DFT results

KLiGeCl6 (F-43m, cubic) / r²SCANh / average volume per atom 24.6 Å3/atom
SiTe2 (Ibam, orthorhombic), (001) plane strained biaxially by +1.5% / r²SCAN+D3(BJ) (remark: without LO-TO splitting) / highest phonon wavenumber at q = 0 (without LO–TO splitting) 414 cm-1
In6PN4Sb (P3m1, trigonal) / MS1 / enthalpy of formation 0.19 eV atom⁻¹
PtNiAgAl3 (P4mm, tetragonal), fixed PtNiCuAl3 cell / GGA-PBEsol / mean density of states in a window of roughly ±0.2 eV centred on EF 0.277 states/eV per atom
Ga4PAsSb2 (Pmm2, orthorhombic), under uniaxial strain of +0.75% in the [010] direction / B3PW91 / calculated bandgap energy 1.05 eV
SnPb5C4Ge2 (P1, triclinic) / r²SCAN / mean density of states in a window of roughly ±0.4 eV centred on EF 0.163 states/eV per atom / maximum phonon frequency at Γ (simulation cell) 532.2 cm-1 / formation energy referenced to the Imm2 phases of Pb3C2Ge and Sn3C2Ge 3.039 meV atom⁻¹
MgZr3Pt2AgAl2 (Amm2) / GGA-PBEsol / lowest optical phonon frequency at Γ (imaginary shown as negative) 90.81 cm-1
CaAl2Si2 (P63/mmc, hexagonal) / GGA-PBEsol / bulk elastic modulus 64 GPa
Ba2GeSiN4 (I-4, tetragonal) / MACE-MPA-0+D3(BJ) (machine-learned potential) / enthalpy of formation -0.93 eV atom⁻¹
Al6As5Sb (P3m1, trigonal) / GGA-PBEsol / bulk elastic modulus 68 GPa
BaZn4Ge2Si (P4/mmm) / SevenNet-l3i5 (machine-learned potential) / bulk elastic modulus 51 GPa
K2CdThTeS3 (Pm) / r²SCAN+D4 / calculated bandgap energy 1.61 eV
Zn2ScPd2 (C2/m, monoclinic) / GGA-PBEsol / theoretical density 8.354 g/cc / average nearest-neighbor distance ⟨dNN⟩ 2.611 Å / a-axis length 7.599 Å / lattice parameter b 4.480 Å / c-axis length 4.899 Å / conventional unit cell angle β 112.1 °
IrAgCu2 (P4/mmm, tetragonal), at 2.5 gigapascals / HSE / lowest optical phonon frequency at Γ (imaginary shown as negative) 85.08 cm-1
MgSnPBi (I212121, orthorhombic) / LDA / average volume per atom 29.1 Å3/atom
Ti3B4 (Immm, orthorhombic) / r²SCAN / a-axis length 3.032 Å / lattice parameter b 3.257 Å / c-axis length 13.72 Å / theoretical density 4.579 g/cc / average nearest-neighbor distance ⟨dNN⟩ 2.018 Å; vs measured: a = 3.259, b = 13.73, c = 3.032 Å (powder X-ray diffraction, on the paper's own axes), density 4.558 g/cm³ (X-ray density)
MnCo2Ga3 (P4/mmm, tetragonal) / vdW-DF-cx / mean density of states in a window of roughly ±0.4 eV centred on EF 0.531 states/eV per atom / degree of spin polarisation around EF -10.38 % / maximum site-projected spin moment 2.392 Bohr magnetons
Cu5Ga (Cmmm, orthorhombic) / GGA-PBEsol / θD^el 340.3 K
MgZn2Se3 (I-4m2, tetragonal), -3% equibiaxial strain in (001), other strain components zero / r²SCAN / calculated bandgap energy 2.48 eV
RuSi (P21/c, monoclinic) / r²SCAN / mean density of states in a window of roughly ±0.2 eV centred on EF 0.473 states/eV per atom
K2MgH3F (Immm, orthorhombic), at 6 gigapascals / HSE / calculated bandgap energy 4.98 eV
HfIn2Ga (I-4m2) / GGA-PBEsol / average volume per atom 20.0 Å3/atom
YTiB4 (Pmmm, orthorhombic), SL with (m, n) = (1, 1) / PBEsol+DMFT / highest long-lived on-site d-electron moment in the paramagnetic (PM) phase 0.084 Bohr magnetons / maximum short-time (τ = 0) d-shell moment 1.532 Bohr magnetons / ratio of the quasiparticle effective mass to the band mass 1.065
SrCaRu2Si2 (P4mm) / vdW-DF3-opt2 / average volume per atom 21.0 Å3/atom